cubic CuPd6Pt (space group Fm-3m) was studied in r²SCAN, where its electron-phonon coupling constant λ equals 0.311 and its electrons' mean free path at 300 K equals 7.681 nm.
monoclinic O6SnV2 (space group C2/c) was studied in r²SCAN, where its lowest optical phonon at the zone centre (negative if imaginary) equals 53.03 cm⁻¹.
Measurements on unstrained BaO3Zr (cubic perovskite, Pm-3m) find a highest zone-centre phonon of 516 cm⁻¹ (single crystal, infrared reflectivity with Kramers-Kronig analysis). Within PBEsol, cubic perovskite BaO3Zr (under uniaxial strain of +2% in the [001] direction) (remark: without LO-TO splitting) is found to have a highest zone-center phonon frequency of 512 cm-1.
In experiments on CrO2 (P42/mnm), the highest zone-centre phonon is 682 cm⁻¹ (polarized Raman spectroscopy). Within LDA, fluorite-type CrO2 (space group Fm-3m) (remark: without LO-TO splitting) is found to have a highest zone-center phonon frequency of 630 cm-1.
As measured, In2O3 (Ia-3) has a band gap of 2.7 eV. Within evGW0@PBEsol, bixbyite In2O3 (space group Ia-3) is found to have a calculated smallest direct gap of 1.861 eV.
cubic InLiPtZr (space group F-43m) was studied in HLE16 (remark: doubtful), where its mean electronic relative permittivity equals 24.08 and its long-wavelength refractive index (mean over directions) equals 4.907.
Nb3Hg (space group Pm-3n) was studied in HISS, where its volume equals 18.1 Å³/atom.
trigonal ordered MgSe0.5S0.5 (space group P3m1) (4:4 superlattice) was studied in PBEsol, where its calculated band gap equals 2.53 eV.
trigonal Ba3O9SnTi2 (space group P-3m1) was studied in PBEsol, where its bulk modulus equals 170 GPa.
Within PBEsol, rhombohedral Cl6Rb3Y (space group R-3) is found to have a bulk modulus of 14 GPa.
Within WC, tetragonal InTi2Zn (space group P4/mmm) is found to have a formation energy of -0.19 eV/atom.
delta1-MoN was studied in r²SCAN, where its elastic constant C13 equals 238.1 GPa, its elastic constant C33 equals 754.8 GPa, its elastic constant C44 equals 128.1 GPa, its Poisson's ratio (Hill average) equals 0.290, its longitudinal speed of sound in a polycrystal equals 8.225 km/s and its transverse speed of sound in a polycrystal equals 4.476 km/s.